r2SCAN+rVV10 predicts that Ta7W in #200 has a volume per atom of 18.0 Å3/atom.

PBEsol gives Hf6Hg4C5 in #164 an E_f of -0.72 eV atom⁻¹.

r2SCAN predicts that KY4Th3As6Te2 in #166 has a surface energy for the energetically favored orientation and termination of 0.48 J/m^2.

HSE06 predicts that Mg3Al4O9 in #2 has a calculated Eg of 6.66 eV.

HSE06 predicts that NaYAgScO4 in #11 has a calculated Eg of 4.12 eV.

r2SCAN+rVV10 gives CdGa2SiAs4 in #82 a volume per atom of 23.1 Å3/atom.

r2SCAN gives the (0001) surface of YFe3 in R-3m a surface energy σ of 1.62 J/m^2.

r2SCAN+rVV10 predicts that the (100) surface plane of Cs3AsSe3 in #198 has an ionization potential (semilocal DFT) of 3.87 eV and a χ (semilocal DFT) of 1.57 eV.

r2SCAN gives LiMnPO4 in Cmcm a calculated density of 3.58 g/cm3, a formation energy with respect to competing phases of 16 meV per atom and an atomisation energy per atom of 5.21 eV atom⁻¹. In the lab, LiMnPO4 (lithiophilite, Pnma) shows a density of 3.34 g/cm³ (specific gravity).

r2SCAN+rVV10 predicts that Ag2Nb3O7F3 in #9 has a magnetic moment per atom of 0.00 μB/atom.

r2SCAN gives AcPtPb in #189 a volume per atom of 26.8 Å3/atom.

HSE06 predicts that BaSr2Ti2O7 in #139 has a calculated Eg of 3.37 eV.

r2SCAN gives ordered Hf0.25Zr0.75O2 in #1 a volume per atom of 11.3 Å3/atom.

HSE06 predicts that ordered Zr0.5Ti0.5MoO5 in #2 has a calculated Eg of 3.42 eV.

r2SCAN gives Y12ScMg45 in R3m a magnetic moment per atom of 0.00 μB/atom.

r2SCAN gives the (101) surface plane of CsSr3Zn3Si20 in #131 a vacuum work function of 3.55 eV.

r2SCAN+rVV10 gives Ag2GeTeO6 in #146 a calculated density of 6.70 g/cm3, a formation energy with respect to competing phases of 1 meV per atom and an atomisation energy per atom of 4.08 eV atom⁻¹.

r2SCAN predicts that the (11-2) surface of Al2TiO5 in C2/c has a surface energy σ of 1.22 J/m^2.

r2SCAN gives the (011) surface plane of Ni16Ge14BAs in #6 (no spin) a surface energy σ of 1.33 J/m^2.

HSE06 predicts that rhombohedral double perovskite Ba2BiTaO6 has a calculated direct gap Eg^dir of 3.62 eV and a calculated Eg^SOC of 2.97 eV. When Ba2BiTaO6 (R-3) is measured, the band gap is 3.2 eV (film, 40 nm, optical absorption).

r2SCAN+rVV10 predicts that CsSc12Te15 in #189 has a volume per atom of 31.3 Å3/atom.

r2SCAN predicts that Pt5Cu3P2 in #139 has a B0 of 189 GPa.

HSE06 gives Ba11BiCu6W6O36 in #1 a calculated Eg of 1.67 eV.

r2SCAN gives the (100) surface plane of ordered Ni2Sn0.5Ge0.5 in #11 (no spin) a surface energy σ of 1.14 J/m^2.